Computed values

| compound | symmetry | system | theory | remark | result | measured |
|---|---|---|---|---|---|---|
| ScMoMnCo | P4mm | - | PET-OMat-S (machine-learned potential) | - | elastic tensor component C44 52.51 GPa; ν_H 0.294; longitudinal acoustic velocity (polycrystalline average) 5.544 km/s; S-wave velocity of the polycrystalline material 2.992 km/s; Θ_D (elastic) 409.0 K | - |
| O6Pb2SnTi | Pmm2, orthorhombic | - | DFT-PBE | - | effective mass of electrons 0.60 m_e | - |
| TiYAl2O6 | P4/mmm | - | optB88-vdW | - | D(E) averaged from about 0.2 eV below to about 0.2 eV above E_F 0.234 states/eV per atom; spin polarization near the Fermi level 99.80 %; largest local magnetic moment (spin contribution) 1.014 μB | - |
| Pb5S3Se3Sn | Cm, monoclinic | - | DFT-PBEsol | - | average volume per atom 27 Å3/atom | - |
| ordered AlSe0.75S0.25 | P3m1, trigonal | - | PET-MAD-S 1.6+D3(BJ) (machine-learned potential) | - | average volume per atom 24 Å3/atom | - |
| Fe2SeTe | C222 | - | RPBE | - | total magnetic moment per atom 0.0 μB/atom | - |
| H4N2NaTl | Pm, monoclinic | pressure: 3 GPa | DFT (LDA) | - | theoretical density 5.400 g/cm³; average nearest-neighbor distance 1.359 Å; ⟨d⟩ from the Tl site to its 12 NNs 2.765 Å | - |
| BN (boron nitride) | P-6m2, hexagonal | ε_[11-20] = +0.5%, uniaxial | GW (G0W0@PBE) | - | calculated minimum direct band gap 5.887 eV | BN (hexagonal (layered), P63/mmc): smallest direct gap 6.42 eV (film, 300 K, photocurrent excitation spectroscopy) |
| ordered Mg0.25Cd0.75Se | Amm2, orthorhombic | uniaxial [100] strain of +3%, laterally clamped | DFT-PBE | - | effective mass of electrons 0.08 m_e | - |
| FeSbV | F-43m, cubic | - | GW (G0W0@LDA) | doubtful: the gap is so narrow that the bands may be crossed or inverted | calculated minimum direct band gap 0.499 eV | - |
| ordered Ga0.125Al0.875N | P3m1, trigonal | biaxial ε_∥ = -2.25%, (0001) plane | DFT-PBE | - | out-of-plane strain normal to (0001) 1.148 % | - |
| ordered Ba0.5Sr0.5HfO3 | P4/mmm, tetragonal | uniaxial [001] strain of +1%, laterally clamped | DFT-r2SCAN | doubtful | harmonic average of the effective mass of holes over crystal directions 1.274 m_e | - |
| Zn2Ga3AlO8 | R-3m | - | DFT-PBEsol | - | average volume per atom 10 Å3/atom | - |
| CGe5 | P-62m, hexagonal | - | MACE-MPA-0 (machine-learned potential) | - | ΔH_f 0.3 eV per atom | - |
| MgSe2Sr | R-3m, rhombohedral | biaxial ε_∥ = -0.75%, (0001) plane | PET-OMat-S+D3(BJ) (machine-learned potential) | without LO-TO splitting | highest phonon wavenumber at q = 0 (without LO–TO splitting) 263 1/cm | - |
| MgO (magnesium monoxide) | F-43m, cubic | - | DFT-PBEsol | - | ΔH_f -2.7 eV per atom | MgO (Fm-3m): formation enthalpy -601.7 kJ/mol (298 K, Kubaschewski thermochemical tables) |